Simulation summary

According to GGA-PBE, the yttrium lutetium oxide YLuO₃ (P3̄m1, No. 164) (2 + 2 superlattice) has a mean atomic volume of 13.2 A^3/atom.

At the MACE-MPA-0+D3(BJ) (machine-learned potential) level, the hafnium zirconium chloride HfZrCl₈ (P2, No. 3) (1 + 1 superlattice) shows a mean atomic volume of 28.1 A^3/atom.

According to GGA-PBE, intermetallic Ir₂Cu₃Ni₃ (P2/m, No. 10) (1 + 1 superlattice) has a mean atomic volume of 12.4 A^3/atom.

According to optB88-vdW, the platinum nickel germanide PtNiGe₂ (Pmn2₁, No. 31) has a mean atomic volume of 15.7 A^3/atom.

At the SevenNet-0 (machine-learned potential) level, the iron cobalt rhodium nitride Fe₂CoRhN (P4/mmm, No. 123) (2 + 2 superlattice) shows a mean atomic volume of 11.2 A^3/atom.

According to GGA-PBE, intermetallic NbMoNi₆ (P2₁/m, No. 11) (2 + 2 superlattice) has a mean atomic volume of 12.1 A^3/atom.

According to PBE+D3(BJ), the indium gallium phosphide In₃GaP₄ (R3m, No. 160) has a mean atomic volume of 24.7 A^3/atom.

At the PET-MAD-S 1.6+D3(BJ) (machine-learned potential) level, the sodium silver chloride NaAgCl₂ (P4/nmm, No. 129) (2 + 2 superlattice) shows a mean atomic volume of 21.2 A^3/atom.

According to PET-MAD-S 1.6 (machine-learned potential), cubic CsPbF3 (Pm-3m) has a mean atomic volume of 22.5 A^3/atom. In experiments on it, the volume is 21.77 Å³/atom (diffraction).

According to PET-OMat-S (machine-learned potential), InGaAlAs2Sb (Pmm2) (1 + 1 superlattice) has a mean atomic volume of 27.7 A^3/atom.

According to PET-OMAD-S+D3(BJ) (machine-learned potential), La₄SbBi₃ (Pm3̄m, No. 221) has a mean atomic volume of 33.7 A^3/atom.

According to GGA-PBEsol, CuAuAgIn (P4/mmm) (2 + 2 superlattice) has a mean atomic volume of 16.5 A^3/atom.